Computed values

r2SCAN+rVV10 gives IrAl15Bi8As8 (space group C2) a shear modulus of 31 GPa and a Young's modulus of 79 GPa.
r2SCAN gives N3ScZr2 (space group P6_3mc, #186) a shear modulus of 172 GPa and a Young's modulus of 418 GPa.
r2SCAN+rVV10 gives C2HfZr (space group P4/mmm, #123) a shear modulus of 186 GPa and a Young's modulus of 445 GPa.
r2SCAN+rVV10 gives Ga3Ru (space group P4_2/mnm, #136) a shear modulus of 72 GPa and a Young's modulus of 182 GPa.
PBEsol predicts that Hf4InN (space group P2/m, #10) has a shear modulus of 66 GPa and a Young's modulus of 170 GPa.
r2SCAN+rVV10 gives Ta2Cr (space group I4/mmm) a shear modulus of 73 GPa and a Young's modulus of 197 GPa.
r2SCAN+U+rVV10 predicts that calcite-type VBO3 (space group R-3c) has a shear modulus of 98 GPa and a Young's modulus of 254 GPa.
r2SCAN predicts that AlFe3Mn4 (space group Fmmm, #69) has a shear modulus of 75 GPa and a Young's modulus of 187 GPa.
r2SCAN gives B6C3Nb7 (space group Cmmm, #65) a shear modulus of 214 GPa and a Young's modulus of 517 GPa.
r2SCAN+rVV10 gives MgCd2ZnSe4 (space group I-42m) a shear modulus of 18 GPa and a Young's modulus of 48 GPa.
r2SCAN gives Fe6Ge5Li (space group R-3m, #166) a shear modulus of 73 GPa and a Young's modulus of 181 GPa.
r2SCAN+rVV10 gives Y2ZrPd3Al3 (space group Amm2) a shear modulus of 39 GPa and a Young's modulus of 106 GPa.
r2SCAN+rVV10 gives F48Ge3S8V (space group P-1, #2) a shear modulus of 6 GPa and a Young's modulus of 16 GPa.
r2SCAN+rVV10 predicts that Bi3Pd2Te (space group P-3m1, #164) has a shear modulus of 17 GPa and a Young's modulus of 46 GPa.
r2SCAN+rVV10 gives Ag2CdGeTeSe3 (space group Cm) a shear modulus of 13 GPa and a Young's modulus of 36 GPa.
r2SCAN gives AlB6Nb2 (space group P6/mmm, #191) a shear modulus of 162 GPa and a Young's modulus of 399 GPa.
r2SCAN gives Sc5Rh2Ga5 (space group Immm) a shear modulus of 60 GPa and a Young's modulus of 151 GPa.
r2SCAN predicts that AcAu2Cd4 (space group P4_2/mnm, #136) has a shear modulus of 20 GPa and a Young's modulus of 56 GPa.
r2SCAN gives Hf3ZrO (space group C2/m) a shear modulus of 77 GPa and a Young's modulus of 196 GPa.
r2SCAN predicts that CaSnO3 (space group R-3) has a shear modulus of 61 GPa and a Young's modulus of 160 GPa. In the lab, CaSnO3 (Pnma) shows a shear modulus of 89.3 GPa (powder, ultrasonic interferometry).
r2SCAN+rVV10 predicts that BiBr6Dy (space group C2, #5) has a shear modulus of 6 GPa and a Young's modulus of 16 GPa.
r2SCAN predicts that K2HgGeTe4 (space group I-42m) has a shear modulus of 10 GPa and a Young's modulus of 25 GPa.
r2SCAN predicts that CdGa4Sb4S (space group I-4) has a shear modulus of 28 GPa and a Young's modulus of 71 GPa.
r2SCAN+rVV10 predicts that Be8Cd31IrTe40 (space group P1, #1) has a shear modulus of 17 GPa and a Young's modulus of 46 GPa.